| compound | space group | method | mean atomic volume at T = 300 K including lattice vibrations from r2SCAN with a Hubbard U correction [Å³ per atom] | measured |
|---|---|---|---|---|
| BaNd2NiO5 | Immm, orthorhombic | r2SCAN+U, at 300 K with vibrations | 15.09 | volume 14.70 Å³/atom (diffraction) |
| hexagonal indium manganite | P6_3cm, hexagonal | r2SCAN+U, at 300 K with vibrations | 11.71 | - |
| NiAsO3 | P1, triclinic | r2SCAN+U, at 300 K with vibrations | 12.16 | - |